| formula | space group | case | observed | functional | remark | result |
|---|---|---|---|---|---|---|
| σ-Ta<sub>2</sub>Al | P4<sub>2</sub>/mnm | - | formation enthalpy = -34.2 kJ/mol, or -0.118 eV/atom (298 K, Knudsen effusion mass spectrometry) | PBEsol | - | E<sub>form</sub> -0.25 eV/atom |
| orthorhombic perovskite barium zirconium sulfide | - | - | band gap = 1.83 eV (distorted perovskite, powder, diffuse reflectance and transmittance) | B3LYP | - | calculated band-gap energy 2.28 eV |
| NaCl-type yttrium monosulfide | - | - | a = 5.5 Å (NaCl structure) | PBE0 | - | unit-cell edge length a 5.502 Å |
| β-potassium sulfate | - | - | - | r²SCAN+rVV10 | - | highest vibrational frequency at Γ including longitudinal-transverse optical splitting 1190 cm-1 |
| Cd<sub>4</sub>P<sub>2</sub>I<sub>3</sub> | Pbca | - | - | PBE0 | - | calculated minimum direct energy gap 2.97 eV |
| paraelectric SbSI | Pnma | - | SbSI (phase not stated): electronic permittivity = 10 (along c, 295 K) | B3LYP | it relaxed far from the starting structure | electronic dielectric constant 5.46 |
| indium monotelluride | Fm-3m | - | InTe (I4/mcm): formation enthalpy = -17.2 kcal/mol (298 K) | PBE | - | E<sub>form</sub> -0.29 eV/atom |
| titanite-type CaSi<sub>2</sub>O<sub>5</sub> | C2/c | - | bulk modulus = 178.2 GPa (single crystal, single-crystal X-ray diffraction to 5.9 GPa) | BEEF-vdW | - | bulk modulus B 160 GPa |
| NaVSi<sub>2</sub>O<sub>6</sub> pyroxene | - | - | volume = 10.67 Å³/atom (296 K, diffraction) | vdW-DF2 | - | V/N 11.3 Å^3/atom |
| CsH2PO4 | P21/m | - | volume = 14.67 Å³/atom (diffraction) | HSE06 | - | V/N 15.0 Å^3/atom |
| haydeeite (Cu<sub>3</sub>Mg(OH)<sub>6</sub>Cl<sub>2</sub>) | - | - | - | r²SCAN+rVV10 | - | magnetization M 0.17 μB per atom |
| molybdite (molybdenum trioxide) | - | - | - | HSE06+D3 | D3 may have made this false; the highest of several in any direction | LO phonon frequency at Γ 1110 cm-1 |
| beryllium iodide | I4<sub>1</sub>/acd | - | a = 12.19, c = 21.325 Å (diffraction) | rVV10 | - | unit-cell edge length a 12.173 Å; lattice parameter c 21.506 Å |
| KIn(TeO<sub>3</sub>)<sub>2</sub> | Pnma | using the r²SCAN-relaxed structure | - | mBJ | - | calculated band-gap energy 3.80 eV |
| fluorite europium(II) fluoride | - | - | - | r²SCAN+D3 | - | spin magnetic moment μ<sub>S</sub> on the europium atom 6.78 Bohr magnetons |
| kotoite-type nickel orthoborate | - | - | - | r²SCAN0 | - | E<sub>form</sub> -2.26 eV/atom |
| BiTeI | P3m1 | - | formation enthalpy = -82.58 kJ/mol (298 K, EMF data of Aliev and Babanly 2008) | HSE06+D3 | - | E<sub>form</sub> -0.37 eV/atom |
| rock-salt lithium hydride | - | - | longitudinal speed of sound = 10.15 km/s (polycrystal, 298 K, 7Li isotope, Voigt average of single-crystal constants, ultrasound), transverse speed of sound = 7.18 km/s (polycrystal, 298 K, 6Li isotope, ultrasound), Debye temperature = 1135 K (from elastic constants, from ultrasonic elastic constants) | rVV10 | - | longitudinal sound velocity 10.6 km/s; speed of sound (shear) 7.16 km/s; Debye temperature 1157 K |
| Ba<sub>2</sub>InSbSe<sub>5</sub> | Cmc2<sub>1</sub> | - | a = 4.305, b = 18.968, c = 13.034 Å (153 K, diffraction, on the paper's own axes) | r2SCAN | - | unit-cell edge length a 4.322 Å; b lattice parameter 19.209 Å; lattice parameter c 13.271 Å |
| Ruddlesden-Popper Ba<sub>2</sub>ZrS<sub>4</sub> | - | - | - | vdW-DF3-opt2 | - | V/N 27.4 Å^3/atom |
| europium | Im-3m | - | - | r²SCAN+D3 | - | V/N 41.9 Å^3/atom |
| 211 MAX phase chromium aluminum carbide | - | - | - | vdW-DF2 | - | spin magnetic moment μ<sub>S</sub> on the chromium atom 0.72 Bohr magnetons; spin magnetic moment μ<sub>S</sub> on the carbon atom 0.03 Bohr magnetons |
| monoclinic copper germanium sulfide | - | - | - | revTPSS | - | stiffness matrix element C33 127 GPa; stiffness matrix element C44 25.4 GPa; stiffness matrix element C66 35.0 GPa |
| BaAl<sub>4</sub>Se<sub>7</sub> | Pc | based on the r²SCAN-rVV10 crystal structure | - | CAM-B3LYP | - | calculated band-gap energy 6.21 eV |
| neodymium zirconate | Fd-3m | - | a = 10.661 Å (pyrochlore) | r2SCAN | - | unit-cell edge length a 10.706 Å |
| columbite nickel niobate | - | - | volume = 11.16 Å³/atom (diffraction) | RPBE | - | V/N 11.8 Å^3/atom |
| garnet-type Co<sub>3</sub>Al<sub>2</sub>Si<sub>3</sub>O<sub>12</sub> | - | - | - | vdW-DF2 | - | bulk modulus B 156 GPa |
| SrSeO4 | P21/c | - | b = 7.34 Å (single crystal, single-crystal X-ray diffraction, on the paper's own axes) | MS2 | - | unit-cell edge length a 6.868 Å; b lattice parameter 7.376 Å; lattice parameter c 8.662 Å; lattice angle β 126.80 ° |
| U3Si | I4/mcm | - | a = 6.02, c = 8.68 Å (tetragonal face-centered) | r²SCANh | - | unit-cell edge length a 6.062 Å; lattice parameter c 8.426 Å |
| matlockite-type strontium fluorochloride | - | - | a = 4.11 Å (E0_1 type) | rVV10 | - | unit-cell edge length a 4.137 Å; lattice parameter c 6.999 Å |
| goslarite (ZnSO<sub>4</sub>·7H<sub>2</sub>O) | - | - | - | vdW-DF2 | - | unit-cell edge length a 6.845 Å; b lattice parameter 12.085 Å; lattice parameter c 12.265 Å |
| lithium gallium selenide | Pna2<sub>1</sub> | - | a = 6.832, b = 8.237, c = 6.535 Å (diffraction, on the paper's own axes) | LDA | - | unit-cell edge length a 6.762 Å; b lattice parameter 8.102 Å; lattice parameter c 6.469 Å |